Relaxed structures from a DFT study of Sc on Cu's site in Cu2O (Pn-3m)

They can include metastable forms and reference structures, such as a clean host or a free molecule. Learned potentials proposed many of the starting structures, and made any amorphous part.

A periodic cell (35 Cu, 18 O and 1 Sc atoms, charge +1, net moment 1 μB), relaxed in HSE06:
54
Lattice="0 -4.2466 -8.4931 -8.4931 0 4.2466 -4.2466 8.4931 0" pbc="T T T"
Sc -5.062 4.251 -7.65
O -3.086 0.733 -7.434
Cu -4.002 -2.235 -6.439
Cu -4.141 1.83 -6.401
Cu -1.991 -0.174 -6.283
O -5.182 3.252 -5.806
Cu -7.013 4.217 -5.692
O -5.231 -1.2 -5.405
O -9.707 3.129 -5.231
O -0.972 -1.131 -5.102
Cu -6.216 2.158 -4.501
Cu -4.326 4.274 -4.453
Cu -6.422 -2.176 -4.333
Cu -4.22 -0.088 -4.317
Cu -8.35 0.13 -4.279
Cu -10.669 1.964 -4.206
Cu -2.193 -2.168 -4.14
Cu -8.736 4.258 -4.078
O -7.599 -3.197 -3.268
O -3.122 0.97 -3.253
O -7.237 1.168 -3.235
O -7.616 5.37 -3.046
Cu -4.195 2.085 -2.256
Cu -8.417 2.157 -2.181
Cu -10.691 4.263 -2.196
Cu -2.057 -0.009 -2.083
Cu -6.306 0.078 -2.075
Cu -6.447 4.264 -2.139
Cu -8.309 -1.971 -2.036
Cu -4.35 -2.035 -1.953
Cu -4.31 6.403 -2.034
O -5.295 3.145 -1.229
O -9.585 3.19 -1.159
O -5.345 -0.939 -0.864
O -5.287 7.475 -0.859
Cu -10.591 2.08 -0.077
Cu -6.311 2.137 -0.06
Cu -2.024 2.333 -0.146
Cu -4.207 4.074 -0.081
Cu -6.449 6.203 -0.092
Cu -8.55 4.227 -0.014
Cu -8.435 0.039 0.12
Cu -4.062 0.024 0.096
Cu -10.714 6.422 0.078
O -2.671 0.989 0.962
O -11.88 5.322 1.011
O -7.362 1.165 1.099
O -7.483 5.252 1.111
Cu -10.687 4.349 2.02
Cu -8.447 2.282 2.077
Cu -6.323 4.178 2.098
Cu -6.39 0.021 2.16
Cu -8.532 6.376 2.188
O -9.478 3.438 3.074

A periodic cell (35 Cu, 18 O and 1 Sc atoms, charge +2), relaxed in DD-RSH-CAM:
54
Lattice="0 -4.2466 -8.4931 -8.4931 0 4.2466 -4.2466 8.4931 0" pbc="T T T"
Sc -4.24 3.363 -7.613
O -3.285 1.495 -7.497
Cu -2.15 0.237 -6.534
Cu -6.564 4.374 -6.424
Cu -4.346 -2.055 -6.35
Cu -6.384 -0.061 -6.278
Cu -4.231 1.428 -5.674
O -5.199 3.254 -5.748
O -1.136 -0.955 -5.49
O -9.415 3.314 -5.411
O -5.371 -1.107 -5.139
Cu -6.309 2.279 -4.479
Cu -4.26 4.246 -4.413
Cu -2.093 -2.039 -4.33
Cu -8.447 0.101 -4.271
Cu -10.392 2.172 -4.343
Cu -8.38 4.335 -4.275
Cu -6.486 -2.257 -4.182
Cu -2.123 2.026 -4.177
Cu -4.265 -0.177 -3.998
O -7.319 1.207 -3.309
O -7.322 5.375 -3.179
O -7.528 -3.409 -3.144
O -3.168 0.973 -3.073
Cu -8.555 -2.125 -2.214
Cu -6.391 0.046 -2.183
Cu -8.426 2.147 -2.171
Cu -4.237 2.118 -2.07
Cu -6.297 4.269 -2.116
Cu -8.483 6.336 -2.106
Cu -4.259 6.398 -2.097
Cu -2.029 -0.008 -1.962
Cu -10.477 4.303 -2.022
O -5.392 -1.112 -1.119
O -9.548 3.066 -1.023
O -5.274 3.219 -1.005
O -5.211 7.431 -0.84
Cu -8.55 0.021 -0.088
Cu -4.362 0.021 -0.066
Cu -6.495 6.273 -0.094
Cu -6.396 2.133 0.008
Cu -2.195 2.236 -0.009
Cu -8.493 4.137 0.043
Cu -4.252 4.408 0.015
Cu -10.7 6.341 -0.026
O -7.51 1.057 1.043
O -3.346 1.186 0.971
O -11.773 5.276 1.037
O -7.423 5.211 1.089
Cu -6.367 0.037 2.062
Cu -10.656 4.269 2.118
Cu -8.441 6.393 2.054
Cu -8.527 2.136 2.151
O -9.553 3.261 3.216

A periodic cell (35 Cu, 18 O and 1 Sc atoms, charge +1, net moment 1 μB), relaxed in DD-RSH-CAM:
54
Lattice="0 -4.2466 -8.4931 -8.4931 0 4.2466 -4.2466 8.4931 0" pbc="T T T"
Sc -5.041 4.249 -7.681
O -3.074 0.736 -7.478
Cu -4.115 1.845 -6.452
Cu -4.012 -2.227 -6.44
Cu -2.022 -0.164 -6.293
O -5.129 3.274 -5.868
Cu -6.961 4.244 -5.704
O -5.262 -1.171 -5.401
O -9.669 3.16 -5.216
O -1.017 -1.114 -5.102
Cu -6.217 2.173 -4.496
Cu -4.303 4.273 -4.463
Cu -6.437 -2.167 -4.323
Cu -4.232 -0.08 -4.324
Cu -8.363 0.123 -4.28
Cu -10.637 1.974 -4.22
Cu -2.2 -2.152 -4.11
Cu -8.668 4.267 -4.09
O -3.148 0.983 -3.255
O -7.607 -3.186 -3.237
O -7.256 1.145 -3.218
O -7.599 5.367 -3.019
Cu -4.224 2.075 -2.253
Cu -8.425 2.125 -2.159
Cu -10.674 4.256 -2.197
Cu -2.063 -0.016 -2.104
Cu -6.319 0.076 -2.058
Cu -6.441 4.232 -2.128
Cu -8.35 -1.974 -2.015
Cu -4.354 -2.041 -1.954
Cu -4.306 6.405 -2.033
O -5.308 3.116 -1.199
O -9.58 3.174 -1.147
O -5.334 -0.941 -0.874
O -5.293 7.468 -0.862
Cu -2.009 2.334 -0.152
Cu -10.597 2.067 -0.079
Cu -4.218 4.068 -0.082
Cu -6.44 6.189 -0.075
Cu -6.332 2.114 -0.033
Cu -8.54 4.211 -0.007
Cu -8.467 0.038 0.119
Cu -4.043 0.038 0.065
Cu -10.708 6.443 0.088
O -2.629 0.969 0.932
O -11.871 5.337 1.01
O -7.386 1.135 1.117
O -7.502 5.258 1.125
Cu -10.689 4.359 2.02
Cu -8.46 2.263 2.082
Cu -6.344 4.183 2.094
Cu -6.395 0.021 2.185
Cu -8.535 6.386 2.192
O -9.478 3.434 3.057

A periodic cell (35 Cu, 18 O and 1 Sc atoms), relaxed in DD-RSH-CAM:
54
Lattice="0 -4.2466 -8.4931 -8.4931 0 4.2466 -4.2466 8.4931 0" pbc="T T T"
Sc -5.065 4.249 -7.654
O -3.074 0.682 -7.425
Cu -3.993 -2.221 -6.443
Cu -4.121 1.825 -6.429
Cu -1.974 -0.192 -6.267
O -5.161 3.254 -5.847
Cu -7.03 4.217 -5.713
O -5.246 -1.187 -5.398
O -9.729 3.119 -5.208
O -0.95 -1.118 -5.077
Cu -6.228 2.152 -4.514
Cu -4.336 4.287 -4.462
Cu -6.439 -2.18 -4.343
Cu -4.233 -0.092 -4.311
Cu -8.347 0.144 -4.28
Cu -10.69 1.944 -4.199
Cu -2.191 -2.158 -4.124
Cu -8.758 4.249 -4.038
O -7.615 -3.21 -3.278
O -3.139 0.979 -3.264
O -7.244 1.158 -3.212
O -7.62 5.374 -3.019
Cu -4.208 2.087 -2.267
Cu -8.418 2.151 -2.169
Cu -10.709 4.237 -2.203
Cu -2.058 0.017 -2.085
Cu -6.31 0.071 -2.063
Cu -6.445 4.259 -2.135
Cu -8.296 -1.953 -2.039
Cu -4.288 6.417 -2.014
Cu -4.359 -2.037 -1.94
O -5.288 3.142 -1.226
O -9.587 3.184 -1.156
O -5.353 -0.946 -0.859
O -5.288 7.495 -0.862
Cu -1.98 2.349 -0.188
Cu -10.6 2.083 -0.078
Cu -6.301 2.136 -0.056
Cu -4.197 4.052 -0.078
Cu -6.455 6.193 -0.108
Cu -8.548 4.217 -0.018
Cu -4.052 0.016 0.105
Cu -8.428 0.055 0.131
Cu -10.722 6.422 0.087
O -2.618 1.005 0.915
O -11.888 5.327 1.019
O -7.354 1.169 1.103
O -7.492 5.239 1.108
Cu -10.682 4.367 2.01
Cu -8.437 2.295 2.062
Cu -6.333 4.178 2.098
Cu -6.405 0.017 2.182
Cu -8.551 6.36 2.194
O -9.449 3.476 3.039

A periodic cell (35 Cu, 18 O and 1 Sc atoms, charge +2), relaxed in HSE06:
54
Lattice="0 -4.2466 -8.4931 -8.4931 0 4.2466 -4.2466 8.4931 0" pbc="T T T"
Sc -5.097 4.262 -7.64
O -3.103 0.896 -7.489
Cu -4.035 -2.202 -6.477
Cu -2.043 -0.086 -6.359
Cu -4.177 1.888 -6.372
O -5.246 3.294 -5.743
Cu -7.041 4.232 -5.695
O -5.224 -1.225 -5.383
O -9.577 3.202 -5.283
O -1.047 -1.093 -5.193
Cu -6.21 2.166 -4.481
Cu -4.306 4.289 -4.425
Cu -6.436 -2.19 -4.319
Cu -4.219 -0.088 -4.313
Cu -8.379 0.116 -4.294
Cu -10.595 2.06 -4.258
Cu -2.172 -2.151 -4.174
Cu -8.696 4.277 -4.06
O -7.625 -3.208 -3.262
O -3.136 0.982 -3.251
O -7.264 1.185 -3.269
O -7.528 5.331 -3.089
Cu -4.2 2.077 -2.223
Cu -8.431 2.164 -2.188
Cu -10.702 4.279 -2.187
Cu -8.35 -1.956 -2.067
Cu -2.074 -0.008 -2.085
Cu -6.318 0.082 -2.122
Cu -6.395 4.235 -2.119
Cu -4.315 -2.065 -2.025
Cu -4.308 6.427 -2.038
O -5.283 3.123 -1.161
O -9.591 3.205 -1.16
O -5.334 -0.969 -0.953
O -5.296 7.489 -0.849
Cu -10.608 2.104 -0.074
Cu -2.097 2.328 -0.101
Cu -4.209 4.143 -0.077
Cu -6.431 6.204 -0.078
Cu -4.097 0.02 0.033
Cu -6.334 2.105 -0.035
Cu -8.549 4.229 -0.011
Cu -10.705 6.432 0.033
Cu -8.485 0.029 0.07
O -2.758 0.963 1.002
O -11.854 5.355 1.014
O -7.414 1.124 1.093
O -7.456 5.233 1.11
Cu -10.684 4.345 2.024
Cu -6.361 0.034 2.129
Cu -8.49 2.238 2.088
Cu -6.313 4.151 2.111
Cu -8.502 6.36 2.151
O -9.52 3.385 3.098

A periodic cell (35 Cu, 18 O and 1 Sc atoms, charge +1, net moment 1 μB), relaxed in DD-RSH-CAM with forces of up to 0.13 eV/Å left:
54
Lattice="0 -4.2466 -8.4931 -8.4931 0 4.2466 -4.2466 8.4931 0" pbc="T T T"
Sc -4.25 3.4 -7.666
O -3.28 1.583 -7.603
Cu -2.197 0.227 -6.493
Cu -6.564 4.424 -6.477
Cu -4.344 -2.06 -6.329
Cu -6.338 -0.082 -6.247
Cu -4.234 1.471 -5.755
O -5.204 3.328 -5.842
O -1.102 -0.974 -5.462
O -9.319 3.291 -5.456
O -5.368 -1.169 -5.092
Cu -10.381 2.212 -4.411
Cu -6.228 2.202 -4.436
Cu -4.262 4.224 -4.441
Cu -2.07 -2.05 -4.314
Cu -8.466 0.075 -4.266
Cu -8.327 4.309 -4.291
Cu -6.473 -2.289 -4.168
Cu -2.137 2.024 -4.18
Cu -4.253 -0.124 -4.019
O -7.357 1.155 -3.271
O -7.306 5.357 -3.176
O -7.518 -3.398 -3.143
O -3.15 0.993 -3.01
Cu -8.535 -2.12 -2.203
Cu -6.404 -0.003 -2.168
Cu -8.446 2.114 -2.157
Cu -4.234 2.14 -2.055
Cu -6.284 4.252 -2.122
Cu -8.464 6.329 -2.114
Cu -4.265 6.401 -2.136
Cu -10.459 4.307 -2.037
Cu -2.037 -0.002 -1.948
O -5.371 -1.138 -1.11
O -9.537 3.067 -1.023
O -5.28 3.219 -0.991
O -5.218 7.433 -0.883
Cu -8.537 0.002 -0.053
Cu -4.351 0.016 -0.081
Cu -6.489 6.254 -0.135
Cu -6.386 2.127 0.035
Cu -2.203 2.255 -0.024
Cu -8.462 4.109 0.037
Cu -4.255 4.433 0.016
Cu -10.682 6.317 -0.028
O -3.379 1.225 0.942
O -11.773 5.263 1.03
O -7.477 1.024 1.072
O -7.37 5.159 1.067
Cu -8.361 6.339 2.047
Cu -6.306 0.017 2.068
Cu -8.509 2.122 2.146
Cu -10.647 4.254 2.091
O -9.546 3.248 3.193

A periodic cell (35 Cu, 18 O and 1 Sc atoms, charge +2), relaxed in HSE06 with forces of up to 0.14 eV/Å left:
54
Lattice="0 -4.2466 -8.4931 -8.4931 0 4.2466 -4.2466 8.4931 0" pbc="T T T"
Sc -4.236 3.371 -7.627
O -3.282 1.485 -7.488
Cu -2.17 0.239 -6.522
Cu -6.576 4.361 -6.386
Cu -4.352 -2.076 -6.345
Cu -6.364 -0.042 -6.289
Cu -4.232 1.431 -5.677
O -5.193 3.244 -5.74
O -1.156 -0.958 -5.499
O -9.427 3.302 -5.406
O -5.379 -1.117 -5.141
Cu -6.289 2.271 -4.483
Cu -4.264 4.222 -4.403
Cu -2.107 -2.055 -4.341
Cu -8.44 0.121 -4.269
Cu -10.365 2.132 -4.322
Cu -8.377 4.32 -4.275
Cu -6.498 -2.233 -4.169
Cu -2.143 2.026 -4.195
Cu -4.27 -0.19 -3.984
O -7.298 1.222 -3.303
O -7.542 -3.388 -3.155
O -7.325 5.367 -3.173
O -3.17 0.975 -3.062
Cu -8.559 -2.114 -2.215
Cu -6.387 0.053 -2.17
Cu -8.431 2.156 -2.179
Cu -6.291 4.277 -2.097
Cu -8.491 6.329 -2.096
Cu -4.263 6.392 -2.106
Cu -2.021 -0.016 -1.989
Cu -4.23 2.118 -2.047
Cu -10.475 4.342 -2.035
O -5.4 -1.113 -1.106
O -9.562 3.08 -1.037
O -5.268 3.22 -0.982
O -5.191 7.454 -0.867
Cu -8.565 0.014 -0.094
Cu -4.36 0.012 -0.053
Cu -6.492 6.296 -0.14
Cu -6.399 2.127 0.012
Cu -2.197 2.247 -0.007
Cu -8.49 4.145 0.033
Cu -4.239 4.399 0.033
Cu -10.715 6.327 -0.028
O -7.519 1.049 1.034
O -3.334 1.176 0.978
O -11.782 5.257 1.042
O -7.405 5.231 1.065
Cu -6.364 0.027 2.044
Cu -8.431 6.401 2.05
Cu -8.526 2.156 2.126
Cu -10.655 4.269 2.133
O -9.538 3.265 3.219

A periodic cell (35 Cu, 18 O and 1 Sc atoms, charge +1, atomic moments summing to 0.9 μB), relaxed in HSE06:
54
Lattice="0 -4.2466 -8.4931 -8.4931 0 4.2466 -4.2466 8.4931 0" pbc="T T T"
Sc -5.064 4.252 -7.647
O -3.085 0.724 -7.426
Cu -4.002 -2.235 -6.442
Cu -4.144 1.824 -6.394
Cu -1.983 -0.18 -6.278
O -5.192 3.249 -5.808
Cu -7.024 4.215 -5.683
O -5.229 -1.201 -5.411
O -9.711 3.126 -5.229
O -0.963 -1.139 -5.097
Cu -6.215 2.154 -4.504
Cu -4.333 4.271 -4.457
Cu -6.422 -2.174 -4.341
Cu -4.219 -0.091 -4.318
Cu -8.348 0.131 -4.275
Cu -10.67 1.959 -4.2
Cu -2.195 -2.17 -4.139
Cu -8.749 4.259 -4.073
O -7.598 -3.196 -3.28
O -3.118 0.967 -3.254
O -7.231 1.171 -3.233
O -7.626 5.372 -3.048
Cu -4.191 2.085 -2.259
Cu -8.415 2.157 -2.18
Cu -10.696 4.262 -2.201
Cu -2.051 -0.009 -2.082
Cu -6.301 0.08 -2.073
Cu -6.45 4.265 -2.145
Cu -8.297 -1.966 -2.04
Cu -4.355 -2.03 -1.951
Cu -4.306 6.402 -2.037
O -5.294 3.148 -1.236
O -9.585 3.193 -1.163
O -5.346 -0.935 -0.855
O -5.276 7.479 -0.86
Cu -10.586 2.08 -0.077
Cu -6.308 2.139 -0.063
Cu -2.03 2.338 -0.143
Cu -4.208 4.075 -0.082
Cu -6.446 6.202 -0.102
Cu -8.551 4.231 -0.016
Cu -8.431 0.04 0.122
Cu -4.061 0.025 0.104
Cu -10.716 6.42 0.081
O -2.67 0.991 0.97
O -11.886 5.316 1.007
O -7.36 1.171 1.1
O -7.482 5.256 1.109
Cu -10.689 4.348 2.017
Cu -8.449 2.286 2.078
Cu -6.321 4.179 2.093
Cu -6.39 0.021 2.16
Cu -8.534 6.374 2.19
O -9.479 3.443 3.076

A periodic cell (35 Cu, 18 O and 1 Sc atoms), relaxed in HSE06:
54
Lattice="0 -4.2466 -8.4931 -8.4931 0 4.2466 -4.2466 8.4931 0" pbc="T T T"
Sc -5.049 4.247 -7.661
O -3.081 0.652 -7.401
Cu -3.994 -2.258 -6.424
Cu -4.125 1.81 -6.414
Cu -1.959 -0.223 -6.258
O -5.17 3.23 -5.84
Cu -7.032 4.209 -5.716
O -5.238 -1.187 -5.423
O -9.775 3.101 -5.194
O -0.929 -1.156 -5.069
Cu -6.245 2.173 -4.514
Cu -4.353 4.271 -4.474
Cu -6.418 -2.167 -4.352
Cu -4.226 -0.092 -4.323
Cu -8.333 0.153 -4.267
Cu -10.728 1.931 -4.181
Cu -2.203 -2.191 -4.147
Cu -8.767 4.251 -4.057
O -7.59 -3.193 -3.302
O -3.124 0.965 -3.264
O -7.223 1.175 -3.204
O -7.652 5.393 -3.014
Cu -4.194 2.089 -2.273
Cu -8.414 2.167 -2.171
Cu -10.706 4.242 -2.22
Cu -2.049 0.008 -2.082
Cu -6.467 4.279 -2.141
Cu -8.264 -1.957 -2.045
Cu -6.306 0.077 -2.048
Cu -4.3 6.397 -2.029
Cu -4.365 -2.014 -1.914
O -5.298 3.151 -1.256
O -9.591 3.196 -1.158
O -5.275 7.481 -0.876
O -5.359 -0.926 -0.818
Cu -1.977 2.346 -0.202
Cu -10.588 2.076 -0.079
Cu -6.298 2.148 -0.067
Cu -4.202 4.035 -0.079
Cu -6.455 6.199 -0.121
Cu -8.551 4.234 -0.018
Cu -8.419 0.045 0.137
Cu -4.052 0.02 0.144
Cu -10.729 6.416 0.1
O -2.619 1.022 0.917
O -11.907 5.304 1.005
O -7.345 1.181 1.101
O -7.497 5.265 1.108
Cu -10.689 4.366 2.011
Cu -8.433 2.313 2.056
Cu -6.33 4.197 2.09
Cu -6.404 0.014 2.175
Cu -8.544 6.391 2.212
O -9.444 3.496 3.046

A periodic cell (36 Cu and 18 O atoms), relaxed in DD-RSH-CAM:
54
Lattice="0 -4.2466 -8.4931 -8.4931 0 4.2466 -4.2466 8.4931 0" pbc="T T T"
O -3.193 1.069 -7.424
Cu -4.254 -2.114 -6.363
Cu -4.246 2.123 -6.369
Cu -6.336 4.223 -6.419
Cu -2.157 0.023 -6.32
O -5.316 -1.056 -5.303
O -1.063 -1.064 -5.31
O -9.557 3.183 -5.31
O -5.301 3.178 -5.316
Cu -8.444 -0.033 -4.267
Cu -6.346 2.074 -4.28
Cu -4.197 4.214 -4.268
Cu -6.37 -2.124 -4.247
Cu -2.147 -2.074 -4.213
Cu -4.247 -0.001 -4.246
Cu -2.123 2.123 -4.246
Cu -10.641 2.172 -4.213
Cu -8.543 4.279 -4.225
O -7.423 -3.191 -3.19
O -7.43 1.063 -3.183
O -3.177 1.056 -3.191
O -7.439 5.315 -3.177
Cu -6.337 -0.024 -2.173
Cu -8.486 -2.132 -2.131
Cu -4.247 -2.123 -2.124
Cu -2.123 0.001 -2.123
Cu -8.501 2.131 -2.115
Cu -4.24 2.115 -2.131
Cu -10.616 4.247 -2.123
Cu -6.404 4.27 -2.074
Cu -4.254 6.379 -2.115
O -5.301 -1.069 -1.07
O -9.563 3.191 -1.056
O -5.31 3.183 -1.064
O -5.316 7.438 -1.056
Cu -8.543 0.033 0.021
Cu -4.197 -0.033 -0.021
Cu -2.099 2.074 -0.034
Cu -6.394 2.172 0.034
Cu -8.493 4.247 0
Cu -4.297 4.279 0.021
Cu -10.592 6.321 -0.034
Cu -6.37 6.37 0
O -7.439 1.069 1.07
O -3.183 1.064 1.064
O -11.676 5.31 1.064
O -7.423 5.302 1.056
Cu -8.493 2.123 2.124
Cu -10.583 4.223 2.074
Cu -6.371 4.246 2.123
Cu -8.485 6.362 2.116
Cu -6.403 0.024 2.172
O -9.547 3.178 3.177
Cu -8.492 0.001 4.246

A periodic cell (35 Cu, 18 O and 1 Sc atoms, charge +2), relaxed in DD-RSH-CAM:
54
Lattice="0 -4.2466 -8.4931 -8.4931 0 4.2466 -4.2466 8.4931 0" pbc="T T T"
Sc -4.22 3.352 -7.616
O -3.245 1.472 -7.496
Cu -2.136 0.189 -6.545
Cu -6.564 4.352 -6.382
Cu -4.336 -2.05 -6.301
Cu -6.367 -0.025 -6.324
O -5.175 3.245 -5.754
Cu -4.156 1.464 -5.65
O -1.119 -0.989 -5.508
O -9.443 3.344 -5.412
O -5.397 -1.092 -5.143
Cu -6.317 2.284 -4.544
Cu -2.074 -2.097 -4.373
Cu -4.261 4.277 -4.433
Cu -8.484 0.097 -4.31
Cu -10.368 2.196 -4.324
Cu -8.396 4.335 -4.252
Cu -6.459 -2.28 -4.169
Cu -2.095 1.974 -4.189
Cu -4.272 -0.197 -3.986
O -7.329 1.216 -3.365
O -7.321 5.382 -3.172
O -7.506 -3.421 -3.141
O -3.159 0.95 -3.059
Cu -8.485 -2.088 -2.231
Cu -6.383 0.083 -2.205
Cu -8.384 2.163 -2.173
Cu -6.269 4.292 -2.116
Cu -8.492 6.366 -2.11
Cu -4.297 6.416 -2.074
Cu -4.183 2.125 -2.033
Cu -10.438 4.311 -2.026
Cu -2.054 -0.051 -1.941
O -5.414 -1.092 -1.11
O -9.532 3.045 -1.024
O -5.262 3.217 -0.988
O -5.242 7.424 -0.806
Cu -8.572 0.003 -0.093
Cu -6.533 6.28 -0.084
Cu -4.414 0.056 -0.024
Cu -2.247 2.217 -0.018
Cu -8.456 4.099 0.031
Cu -4.187 4.361 0.023
Cu -10.709 6.325 -0.021
Cu -6.42 2.172 0.05
O -7.55 1.054 1.04
O -3.356 1.175 1.021
O -11.808 5.306 1.042
O -7.468 5.228 1.085
Cu -8.482 6.435 2.032
Cu -6.439 0.005 2.05
Cu -10.632 4.31 2.068
Cu -8.534 2.141 2.154
O -9.596 3.244 3.195

A periodic cell (35 Cu, 18 O and 1 Sc atoms, charge +1, atomic moments summing to 1.2 μB), relaxed in DD-RSH-CAM with forces of up to 0.10 eV/Å left:
54
Lattice="0 -4.2466 -8.4931 -8.4931 0 4.2466 -4.2466 8.4931 0" pbc="T T T"
Sc -5.066 4.25 -7.678
O -3.056 0.717 -7.447
Cu -4.032 -2.255 -6.411
Cu -4.088 1.802 -6.372
Cu -2.032 -0.247 -6.289
O -5.13 3.265 -5.863
Cu -7.034 4.163 -5.7
O -5.271 -1.165 -5.425
O -9.734 3.199 -5.194
O -0.978 -1.187 -5.143
Cu -6.206 2.132 -4.559
Cu -4.259 4.25 -4.495
Cu -6.424 -2.194 -4.379
Cu -4.246 -0.065 -4.356
Cu -8.321 0.169 -4.249
Cu -10.641 2.008 -4.155
Cu -2.157 -2.208 -4.142
Cu -8.724 4.31 -4.085
O -7.595 -3.223 -3.314
O -3.163 0.978 -3.264
O -7.197 1.177 -3.187
O -7.583 5.361 -3.031
Cu -10.663 4.205 -2.257
Cu -4.195 2.059 -2.2
Cu -8.387 2.176 -2.15
Cu -8.304 -1.957 -2.113
Cu -2.098 -0.02 -2.119
Cu -6.434 4.278 -2.071
Cu -4.322 6.421 -2.055
Cu -6.295 0.039 -2.041
Cu -4.291 -2.032 -1.939
O -5.287 3.135 -1.186
O -9.573 3.187 -1.132
O -5.331 -0.99 -0.852
O -5.318 7.478 -0.874
Cu -2.025 2.366 -0.166
Cu -4.221 4.082 -0.063
Cu -6.526 6.251 -0.089
Cu -4.018 0.02 0.03
Cu -10.594 2.102 -0.029
Cu -6.313 2.174 0
Cu -8.518 4.241 -0.003
Cu -10.719 6.332 0.036
Cu -8.534 0.059 0.079
O -2.65 0.981 0.927
O -11.884 5.29 1.03
O -7.422 1.149 1.068
O -7.529 5.303 1.158
Cu -10.644 4.355 2.035
Cu -8.433 2.31 2.058
Cu -6.362 4.228 2.112
Cu -6.451 0.06 2.188
Cu -8.577 6.378 2.276
O -9.427 3.46 3.088

A periodic cell (35 Cu, 18 O and 1 Sc atoms), relaxed in DD-RSH-CAM with forces of up to 0.14 eV/Å left:
54
Lattice="0 -4.2466 -8.4931 -8.4931 0 4.2466 -4.2466 8.4931 0" pbc="T T T"
Sc -5.063 4.246 -7.667
O -3.099 0.66 -7.415
Cu -4.028 -2.27 -6.402
Cu -4.088 1.804 -6.367
Cu -2.014 -0.257 -6.282
O -5.119 3.265 -5.85
Cu -7.049 4.16 -5.695
O -5.268 -1.172 -5.425
O -9.811 3.156 -5.168
O -0.928 -1.152 -5.123
Cu -6.216 2.135 -4.556
Cu -4.265 4.264 -4.491
Cu -6.423 -2.192 -4.382
Cu -4.244 -0.066 -4.364
Cu -2.138 -2.202 -4.15
Cu -8.315 0.172 -4.248
Cu -10.783 1.944 -4.224
Cu -8.767 4.32 -4.058
O -7.588 -3.225 -3.322
O -3.15 0.968 -3.277
O -7.205 1.182 -3.179
O -7.574 5.383 -3.016
Cu -10.664 4.199 -2.258
Cu -4.178 2.052 -2.216
Cu -8.304 -1.96 -2.119
Cu -6.302 0.03 -2.054
Cu -2.102 -0.023 -2.116
Cu -8.386 2.185 -2.144
Cu -6.44 4.294 -2.066
Cu -4.31 6.433 -2.043
Cu -4.294 -2.024 -1.936
O -5.28 3.133 -1.223
O -9.569 3.194 -1.13
O -5.346 -0.988 -0.854
O -5.321 7.487 -0.876
Cu -2.014 2.361 -0.179
Cu -4.225 4.063 -0.075
Cu -6.534 6.254 -0.092
Cu -4.023 0.007 0.04
Cu -8.417 0.087 0.027
Cu -10.588 2.104 -0.032
Cu -6.286 2.182 -0.013
Cu -8.521 4.24 0.01
Cu -10.719 6.332 0.04
O -2.638 0.99 0.909
O -11.885 5.292 1.04
O -7.378 1.182 1.074
O -7.529 5.299 1.16
Cu -10.647 4.359 2.042
Cu -8.425 2.315 2.062
Cu -6.356 4.235 2.119
Cu -6.455 0.056 2.2
Cu -8.591 6.386 2.287
O -9.42 3.48 3.084

A periodic cell (36 Cu and 18 O atoms), relaxed in DD-RSH-CAM:
54
Lattice="0 -4.2466 -8.4931 -8.4931 0 4.2466 -4.2466 8.4931 0" pbc="T T T"
O -3.092 1.123 -7.448
Cu -2.039 0.01 -6.455
Cu -4.326 -2.12 -6.433
Cu -4.227 2.11 -6.388
Cu -6.369 4.289 -6.442
O -1.051 -1.114 -5.392
O -5.337 3.173 -5.386
O -5.316 -1.053 -5.308
O -9.509 3.281 -5.324
Cu -2.169 -2.123 -4.331
Cu -8.434 -0.04 -4.262
Cu -6.32 2.068 -4.308
Cu -8.42 4.312 -4.251
Cu -6.36 -2.136 -4.246
Cu -4.238 -0.003 -4.244
Cu -2.122 2.106 -4.239
Cu -10.529 2.206 -4.242
Cu -12.731 4.237 -4.24
Cu -4.318 4.175 -4.242
O -7.363 -3.252 -3.183
O -7.356 1.036 -3.204
O -3.187 1.057 -3.158
O -7.373 5.337 -3.155
Cu -8.445 -2.181 -2.166
Cu -6.315 -0.065 -2.169
Cu -2.119 -0.012 -2.114
Cu -8.376 2.136 -2.127
Cu -10.57 4.161 -2.113
Cu -6.279 4.293 -2.097
Cu -8.489 6.361 -2.115
Cu -4.192 2.128 -2.036
Cu -4.25 6.295 -2.045
O -5.374 -1.165 -1.041
O -9.496 3.119 -1.042
O -5.273 3.201 -0.983
O -5.309 7.42 -1.044
Cu -8.553 -0.007 -0.057
Cu -4.332 -0.076 0.006
Cu -2.169 2.06 -0.019
Cu -8.493 4.24 0.01
Cu -4.174 4.309 0.007
Cu -10.704 6.279 0.011
Cu -6.376 6.366 0.012
Cu -6.413 2.171 0.056
O -7.495 1.044 1.046
O -3.275 1.038 1.019
O -11.747 5.216 1.094
O -7.45 5.316 1.072
Cu -8.507 2.118 2.134
Cu -10.678 4.157 2.139
Cu -6.381 4.251 2.127
Cu -8.499 6.453 2.066
Cu -6.428 0.052 2.171
O -9.565 3.156 3.217
